Computed values

body-centered cubic Na was studied in PET-OMAD-S (machine-learned potential), where its cell volume per atom equals 36.3 Å³ per atom. When Na (Im-3m) is measured, the volume is 37.71 Å³/atom (5 K, diffraction). monoclinic CuF2 was studied in DFT-r2SCAN (remark: not the ground state), where its largest on-site spin moment equals 0.789 μ_B. In experiments on CuF2 (P21/c), the ordered moment is 0.75 μB (monoclinic distorted rutile, for Cu, neutron powder diffraction). Within PBE+U, tetragonal HgMnSbO4 (P4_322) is found to have an E_f of -1.41 eV/atom. Within DFT-PBEsol, monoclinic CdP4 (P2_1/c) is found to have a cell volume per atom of 20.1 Å³ per atom. Measurements on CdP4 (P21/c) find a volume of 20.67 Å³/atom (diffraction). tetragonal W2TeO9 (P4/mmm) (under biaxial strain of +1% in the (001) plane) was studied in DFT-r2SCAN, where its cell volume per atom equals 13.9 Å³ per atom. YCd4SbO4 (P4/mmm) was studied in DFT (LDA), where its computed band gap equals 0.00 eV. Within DFT-PBEsol, monoclinic Th2P2SeS (P2_1/m) is found to have a computed band gap of 0.00 eV. Within DFT-PBE, VCoP2S6 (C2) (remark: doubtful: it includes the strain energy of another functional's geometry) is found to have an E_f of -0.40 eV/atom.